zinc-blende InP (F-43m) by HSEsol => calculated Eg 1.41 eV; vs measured: band gap 1.35 eV (cubic (-43m))
Zr2Cu2Ga3 (I4/mmm) by r2SCAN meta-GGA => net magnetization 0.00 μB/atom
orthorhombic AgBi₃ (Imm2), (010) surface by r2SCAN meta-GGA => ΔE_H* (r2SCAN) 0.56 eV
triclinic Hf₇MoO₁₆ (P1), (001) surface by r2SCAN meta-GGA (remark: may be polar) => surface energy σ 1.43 J/m2
rhombohedral C₂Mo₃ (R-3c), Beᵢ by r2SCAN meta-GGA => Eb of one added Be atom -1.19 eV, relaxation volume of one Be interstitial 6.6 Å3, change in total magnetic moment of the cell on adding one Be atom 0.00 Bohr magnetons
half-Heusler yttrium platinum antimonide by HSE06 hybrid DFT => calculated Eg^dir 0.89 eV; vs measured: band gap 0.16 eV (high-temperature resistivity)
monoclinic Cu₂Se₃SiTeZn (Cm) by the study of doping limits (r2SCAN+rVV10, against HSE06's band edges) => n-type Fermi-level pinning position below the conduction band edge 0.99 eV
orthorhombic Ge₄Hf₅ (Pnma), Beᵢ by r2SCAN meta-GGA => Eb of one added Be atom -1.63 eV, relaxation volume of one Be interstitial 14.2 Å3, change in total magnetic moment of the cell on adding one Be atom 0.00 Bohr magnetons
monoclinic KO₈P₂Ta (C2/m) by r2SCAN+rVV10 (remark: with most of the surface rearranged) => elongation of the equilibrium morphology 1.09, flatness of the equilibrium crystal shape 2.46, fraction of the Wulff shape covered by the predominant {hkl} family 43 %, mean specific surface energy of the Wulff polyhedron 0.58 J/m2, formation energy of a 5-nanometer particle -2.611 eV/atom
tetragonal Hf₄N₄Y (I4/m) by r2SCAN meta-GGA => ΔEf -1.69 eV/atom
rhombohedral InScSe₂ (R-3m) by r2SCAN meta-GGA => ΔEf -1.36 eV/atom
AuCu3-type UGe3 (Pm-3m) by r2SCAN meta-GGA => highest magnetic moment on any atom 1.79 Bohr magnetons, magnetization 0.00 T, absolute DOS spin polarization at EF 0.00 %, energy advantage of parallel spin alignment over the best alternative arrangement -91 meV per magnetic atom
Ga4PbSb2Te (I-42m) by the study of doping limits (r2SCAN+rVV10, against HSE06's band edges) => n-type Fermi-level pinning position below the conduction band edge 0.217 eV, p-type doping limit relative to the valence band maximum 0.43 eV
tetragonal GeScV (I4/mmm), (001) surface by r2SCAN meta-GGA (remark: on (001), C next to Sc, H to Ge and Sc) => dissociation barrier of adsorbed CH₄ (r2SCAN) 1.44 eV, energy barrier for dissociating gaseous CH₄ on the surface (r²SCAN) 1.3 eV, r2SCAN saddle-point energy for CH₄ dissociation 1.30 eV
orthorhombic Ba₂BiInSe₅ (Cmc2₁) by HSE06 hybrid DFT => calculated Eg^dir 2.09 eV, calculated band gap with SOC 1.64 eV; vs measured: band gap 1.4 eV
HfTaGaC (P63mc) by r2SCAN meta-GGA => net magnetization 0.00 μB/atom